First-principles data

Compound & Symmetry & Case & experiment & Functional & Average volume per atom [Å^3/atom] \\
\hline
magnesium mercury zinc telluride (MgHg2Zn3Te6) & P3m1 & - & - & r2SCAN & 32 \\
Hf3PdCoCuAl3 & P-6 & - & - & PET-OMat-S (machine-learned potential) & 16 \\
hafnium zirconium titanium silicide (Hf2ZrTiSi4) & Pm & -4.5% uniaxial strain along [100] & - & r2SCAN & 16 \\
MgCu2GeSe4 & I-4 & - & - & HSE06 & 23 \\
Mo-Pd compound MoPd7 & I4/mmm & -2.25% biaxial strain in the (100) plane & - & HSE06 & 15 \\
C2F6Zn & P21/c & at 2 GPa & - & rVV10 & 12 \\
Ru-Al compound Ru2Al3 & I4/mmm & - & - & SCAN+rVV10 & 13 \\
SiSn & P6_3mc & +3% biaxial strain in the (0001) plane & - & GFN1-xTB (tight binding) & 29 \\
monoclinic Ga2Se3 & - & +2% uniaxial strain along [001] & unstrained Ga2Se3 (Cc): volume = 24.56 Å³/atom (diffraction) & PBEsol & 25 \\
Hg2ZnSeTe2 & P3m1 & - & - & r2SCAN+D3(BJ) & 31 \\
barium strontium cobalt phosphide (BaSrCo4P8) & P4/mmm & +1% biaxial strain in the (001) plane & - & PBEsol & 17 \\
zirconium molybdenum silicide (ZrMoSi) & Pnma & +0.75% biaxial strain in the (001) plane & - & PET-OMat-S (machine-learned potential) & 17 \\